ordered TaPtS2.5Se1.5 in Pm by HSE -> calculated band gap 0.0 eV
Ba3ZrTi2O9 in Pmm2, at p = 1.5 GPa by r²SCAN -> calculated band gap 2.6 eV
BaFe2P2I2 in Immm, spin-restricted by r²SCAN -> calculated band gap 0.0 eV
Sn3S2Se4 in P3m1, uniaxial strain ∥ [1-100]: +0.75% by HSE06@PBE -> calculated band gap 1.3 eV
matlockite-type SrFCl, uniaxial strain ∥ [100]: +3% by GW (G₀W₀@LDA) -> calculated band gap 8.9 eV
ZrSnS2Se2 in Pm, (100) biaxial strain, ε = +2.4% by HSE -> calculated band gap 0.0 eV
La7Ni3 in P63mc, (10-10) biaxial strain, ε = +1% by WC -> calculated band gap 0.0 eV [measured: unstrained La7Ni3 (P63mc): band gap 0 eV (a metal, no gap)]
SnSi5C6 in C2, at 10 GPa by HSE06@PBE -> calculated band gap 2.3 eV